Computed values

[PBEsol+DMFT] Nb4SiCN2 [Pmm2]: max. long-lived d moment (PM state) = 0.098 Bohr magnetons, max. instantaneous d moment = 1.675 Bohr magnetons, quasiparticle mass enhancement factor m*/mb = 1.079
[r2SCAN+D3(BJ)] Al₂B₃N₅ [R3m, rhombohedral], -1.5% equibiaxial strain in (0001): volume per atom = 7.4 Å³/atom
[PET-OMat-S (machine-learned potential)] Gd₃CoSn [Pm3̄m, cubic]: enthalpy of formation = -0.34 eV per atom
[optB88-vdW] MgHfAg₄ [Cmmm, orthorhombic], pressurized to 6 GPa: volume per atom = 17.3 Å³/atom
[PBEsol] PtHg₂Zn₃ [P4/mmm, tetragonal]: volume per atom = 16.6 Å³/atom
[PBEsol] SrAuF₅ [P1̄, triclinic]: volume per atom = 17.4 Å³/atom
[PBEsol] LiLaS₂ [P3̄m1, trigonal]: compression modulus = 38 GPa
[MACE-MPA-0 (machine-learned potential)] FeNiCu₂ [I4̄m2, tetragonal] (remark: without LO-TO splitting): top zone-centre optical mode = 242 1/cm
[PBEsol] NbCu [Cmcm, orthorhombic], lattice fixed to that of NbIr: average DOS within approximately ±0.2 eV of the Fermi level = 1.010 states/eV per atom, ⟨vF⟩ = 2.605 10⁵ m/s, directionally averaged bare plasma frequency = 3.789 eV, directionally averaged resistivity–mean free path product = 11.35 10⁻¹⁶ Ω m²
[PBEsol] Ga₂AlPAs₂ [P3m1, trigonal], pressurized to 8 GPa: calculated electronic band gap = 0.97 eV
[PBEsol] Hf₂CSe [R3m, rhombohedral] (remark: without LO-TO splitting): top zone-centre optical mode = 585 1/cm
[PET-OMat-S (machine-learned potential)] Al₅P₂As₂N [R3m, rhombohedral]: enthalpy of formation = -0.50 eV per atom
[SevenNet-l3i5 (machine-learned potential)] Mg₃Ir₂RhIn₃ [P6̄2m, hexagonal]: Hill shear modulus = 31.11 GPa, Hill Young's modulus EH = 85.25 GPa, elastic stiffness coefficient c11 = 177.6 GPa, elastic stiffness coefficient c12 = 106.2 GPa, elastic stiffness coefficient c13 = 85.28 GPa, elastic stiffness coefficient c33 = 116.4 GPa
[r²SCAN] CuAg₈ [I4/mmm, tetragonal]: enthalpy of formation = 0.04 eV per atom
[r²SCAN] Rh [Fm3̄m, cubic]: Poisson's ratio (Hill) = 0.252, polycrystalline longitudinal sound velocity = 6.394 km s⁻¹, transverse sound velocity vt of the polycrystalline aggregate = 3.680 km s⁻¹, elastic-constant Debye temperature TD = 507.7 K; vs expt.: Poisson's ratio 0.27, longitudinal speed of sound 6190 m/s (fcc, 293 K), transverse speed of sound 3.64 km/s, Debye temperature 480 K (fcc)
[r2SCAN+D3(BJ)] TiSe₃ [Cmcm, orthorhombic] (remark: without LO-TO splitting): top zone-centre optical mode = 338 1/cm
[GFN1-xTB (tight binding)] B4P3Sb [P3m1], -0.5% uniaxial strain along [1-100]: E_strained − E_unstrained = 0.316 meV atom⁻¹, uniaxial tensile stress (negative in compression) = -1.559 GPa
[r²SCAN] delta-WN [P-6m2], +0.75% shear strain between [0001] and [1-100] (remark: without LO-TO splitting): top zone-centre optical mode = 484 1/cm
[HSE06] BeMg₄S₄Te [R3m, rhombohedral] (remark: without LO-TO splitting): top zone-centre optical mode = 609 1/cm
[r²SCAN] orthorhombic tridymite (SiO₂) [C222₁, orthorhombic], -0.5% equibiaxial strain in (001): volume per atom = 14.7 Å³/atom; vs expt.: unstrained SiO2 (C2221): volume 15.08 Å³/atom (diffraction)
[r²SCAN] MnRh₂Al₃ [P4/mmm, tetragonal], -0.75% equibiaxial strain in (001): unit-cell parameter a = 2.902 Å, c-axis lattice parameter = 9.448 Å, calculated density = 7.131 g/cm3, mean nearest-neighbour (NN) spacing = 2.576 Å, minimum first-shell coordination distance d_min of Mn = 2.628 Å, longest Mn–neighbour distance in the first coordination sphere = 2.628 Å
[MACE-MPA-0 (machine-learned potential)] Ti₂Ag [I4/mmm, tetragonal] (remark: without LO-TO splitting): top zone-centre optical mode = 283 1/cm
[r²SCAN] La₂Pd₂PBiO₂ [P4mm, tetragonal]: volume per atom = 19.8 Å³/atom
[LDA] AgScS₂ [P3m1, trigonal] (remark: without LO-TO splitting): top zone-centre optical mode = 366 1/cm